Al3PAsSb (C2221); r²SCAN; formation energy from the elements -0.5 eV per atom
rhombohedral PbB2SiO6 (#148); LDA (remark: doubtful: it includes the strain energy of another functional's geometry); formation energy from the elements -2.6 eV per atom
triclinic ordered GaI0.5Cl0.5Br2 (#1); evGW0@PBEsol; computed band-gap energy 3.8 eV
monoclinic Sr2CaPbTe4 (#10), uniaxially strained by +1% along [001]; WC; computed minimum direct energy gap 2.004 eV
monoclinic ordered K1.5Rb0.5AgSb (#6); HISS; computed band-gap energy 1.8 eV
tetragonal HgHf2Ti (#123), at the lattice parameters of MgHf2Ti; PBEsol (remark: without LO-TO splitting); top zone-centre optical mode 227 cm-1
monoclinic ordered AuGaTe1.5Se0.5 (#5); r²SCAN (remark: without LO-TO splitting); top zone-centre optical mode 215 cm-1
tetragonal RbZn4P2As (#123); PBEsol+SOC; computed band-gap energy 0.2 eV
cubic Nb6PtAg (#200); mBEEF; formation energy from the elements -0.2 eV per atom
geikielite (MgTiO3) (R-3); PBEsol (remark: without LO-TO splitting); top zone-centre optical mode 702 cm-1 [expt.: highest zone-centre phonon 714 cm⁻¹ (powder, 293 K, Raman spectroscopy)]
Rb2AuCl (P4/mmm); PBEsol; lowest optical phonon frequency at Γ (imaginary shown as negative) 53.62 cm-1; average ε∞ 4.255; direction-averaged n(0) 2.063; refractive index difference ne − no -0.240
trigonal BaMgAg2V2O8 (#147), uniaxially strained by +2.25% along [1-100]; PBEsol (remark: without LO-TO splitting); top zone-centre optical mode 868 cm-1